DFT results

compound	space group	case	functional	remark	result	experimental value
Fe<sub>4</sub>O<sub>5</sub>(OH)<sub>3</sub>	P1	-	r2SCAN+rVV10	-	average volume per atom 8.8 Å³/atom	-
Rb<sub>3</sub>ScF<sub>6</sub>	Fm-3m	-	PBE	-	average volume per atom 20.8 Å³/atom	-
W2Te3Se	R3m	compare: mixture	RPBE against the same mixture	-	RPBE energy relative to the mixture of competing phases 30 meV per atom	-
Cs<sub>7</sub>Co<sub>5</sub>I<sub>21</sub>	F-43m	-	r2SCAN+rVV10	the magnetic order is undecided	net magnetic moment μ 0.09 μB per atom	-
Y<sub>2</sub>Pt<sub>3</sub>Si	Cmce	-	r2SCAN	-	average volume per atom 19.2 Å³/atom	-
NiAs-type MgTe	-	-	HSE06	-	formation energy -0.72 eV per atom	MgTe (phase not stated): formation enthalpy -50 kcal/mol (298 K)
NpF<sub>4</sub>	Pm-3m	-	r2SCAN	-	formation energy -3.96 eV per atom	-
LuAlSe<sub>3</sub>	Pnma	-	HSE06	-	calculated E<sub>g</sub> 2.44 eV	-
FePSe	P21/c	-	r2SCAN+rVV10	-	average volume per atom 14.4 Å³/atom	-
delta-TiH<sub>2</sub>	-	-	r2SCAN	-	average volume per atom 7.2 Å³/atom	volume 7.42 Å³/atom (diffraction)
K<sub>2</sub>CuF<sub>4</sub>	P2<sub>1</sub>/c	-	r2SCAN	the magnetic order is undecided	net magnetic moment μ 0.14 μB per atom	-
UO<sub>3</sub>	Cmmm	-	r2SCAN	-	density ρ 6.10 g cm⁻³; decomposition energy (negative if stable) 57 meV per atom; energy of cohesion 6.66 eV per atom	UO3 (monoclinic): density 8.017 g/cm³